Simulation summary

formula & space group & system & functional & result & measured \\
\hline
MgSiAs2 & P3m1, no. 156 & - & PET-OMat-S (machine-learned potential) & compression modulus 49 GPa & - \\
NiAs-type PtBi & P63/mmc & - & PET-OMat-S (machine-learned potential) & volume 24 Å3/atom & volume 22.13 Å³/atom (diffraction) \\
Li2PbGeS4 & I-42m, no. 121 & gallium substituting for germanium, 1/4 substitution & PET-MAD-S 1.6 (machine-learned potential) & energy of substitution -0.3 eV & - \\
ordered In0.75Ga0.25P0.25Sb0.75 & Pmm2, no. 25 & - & PBEsol & calculated density 5.489 g/cm^3; average nearest-neighbor distance ⟨d_NN⟩ 2.606 Å; a-axis lattice constant 4.418 Å; b lattice parameter 8.865 Å; unit-cell parameter c 6.261 Å; average distance from Sb to its 4 nearest neighbors 2.756 Å & - \\
rutile RuO2(100) surface & - & 8.9 Å thin film & PBEsol & WF 5.7 eV & RuO2 (P42/mnm): work function 5 eV \\
BiSi2TaO8(100) surface & I-4m2, no. 119 & 6.9 Å thin film & PBE & CBM depth below vacuum 3.9 eV & - \\
SrS & - & slab cut parallel to the (001) plane, ≈9 Å thick, Sr → Ca substitution at the outermost Sr sites & LDA & average nearest-neighbor distance ⟨d_NN⟩ 2.826 Å; thickness t measured between outermost atomic centres 5.789 Å; nearest-neighbour distance from a substitution site to the rest of the slab 2.758 Å & - \\
AuCuSb(010) surface & Pmm2, no. 25 & 6.3 Å thin film & PBEsol & average nearest-neighbor distance ⟨d_NN⟩ 2.629 Å; slab thickness d between the centres of the outermost atoms 4.593 Å; closest atom–atom distance 2.495 Å & - \\
Sr2Pb2ZrSnTi2O12 & I4mm, no. 107 & - & MACE-MPA-0 (machine-learned potential) & volume 14 Å3/atom & - \\
PdNiGe2 & Pmn21 & - & PET-OMat-S (machine-learned potential) & shear modulus (VRH average) 43.14 GPa; E_VRH 115.8 GPa & - \\
CoMnCTe(100) surface & Pmn2_1, no. 31 & 8.8 Å thin film & r2SCAN & magnetic moment 0.6 Bohr magnetons per atom & - \\
ScZn2(001) surface & I4_1/amd, no. 141 & 11.8 Å thin film & PBE & surface formation energy 0.9 J/m2 & - \\